Experimentally, CuAlSe2 (I-42d) has a volume of 21.54 Å³/atom (diffraction). At the r2SCAN+rVV10 level, CuAu-ordered copper aluminium diselenide shows an atomic volume of 21.3 Å3/atom.